Calculated properties

Cu₂CdGeS₂Te₂ in Fmm2, #42, arsenic replacing sulfur, 1 out of 8 by r2SCAN+rVV10 => calculated gap between filled and empty levels 0.000 eV
Cd₃STe₂ in P3m1, #156, (112̄0) face, 6.6 Å thick film by HSE06 => ionization energy 5.95 eV
Cu₂CrSe₄ in P4̄2m, #111 by r2SCAN+rVV10 => calculated gap between filled and empty levels 0.153 eV
HfZr2AlC in Cmc21 by r2SCAN+SOC (remark: doubtful: it includes the strain energy of another functional's geometry) => energy of mixing from Zr3AlC and Hf3AlC in the Cmcm structure 0.956 meV/atom
Ti₂InS in R3m, #160, (112̄0) face, 5.0 Å thick film by PBEsol => work function 3.82 eV
ferroelectric lithium tantalate, germanium replacing oxygen, 1 out of 24 by r2SCAN => substitution energy 9.77 eV
Pd8Al in I4/mmm, (001) surface, 5.8 Å film by PBEsol => density of states within about 0.2 eV of the Fermi level 1.269 states/eV per atom
Ga5P2Sb3 in Imm2, (100) surface, 8.3 Å film by HSE06 => calculated band gap 1.46 eV; vs experiment: GaP0.40Sb0.60 (alloy, zinc blende, F-43m): band gap = 1.04 eV (film, 300 K, spectroscopic ellipsometry)